Simulation summary

* In2O (indium suboxide) (P6_3mc): PBEsol mean atomic volume 19.2 Å3/atom
* SnSSe (I41md), +0.5% uniaxial strain along [110]: PBEsol mean atomic volume 24.8 Å3/atom
* rock-salt zirconium nitride: PET-MAD-S 1.6 (machine-learned potential) mean atomic volume 12.2 Å3/atom [expt.: volume 11.99 Å³/atom (diffraction)]
* ZnInF5 (C2/c): PET-MAD-S 1.6 (machine-learned potential) mean atomic volume 13.4 Å3/atom
* ZnLaYAl (F-43m): r²SCAN-L mean atomic volume 24.9 Å3/atom
* Zr2GaN (Cm): r²SCAN mean atomic volume 16.2 Å3/atom
* Sr2Ag3In (Cm): rev-vdW-DF2 mean atomic volume 26.7 Å3/atom
* MgHgSn2P4 (I-4), +0.8% uniaxial strain along [001]: PBEsol mean atomic volume 24.9 Å3/atom
* Pd2Au (Immm): BLYP mean atomic volume 17.5 Å3/atom
* Be4Te3Se (Amm2), +3% biaxial strain in the (010) plane: SCAN+rVV10 mean atomic volume 22.7 Å3/atom
* TaCu2Al (Cmmm): r²SCAN+rVV10 mean atomic volume 13.6 Å3/atom
* CaPbCdO2Cl2 (Cm): MS-B86bl mean atomic volume 22.1 Å3/atom
* Na2BaSrP2 (P-4m2): r²SCAN+D3(BJ) mean atomic volume 30.3 Å3/atom
* Hf6Te3Se (Amm2): r²SCAN+D3(BJ) mean atomic volume 24.0 Å3/atom
* MgY2Cu (P4/mmm): PBEsol mean atomic volume 23.5 Å3/atom
* Nb6Pt3CuNi2 (C2/m), at 5 GPa: PET-OMAD-S (machine-learned potential) mean atomic volume 14.7 Å3/atom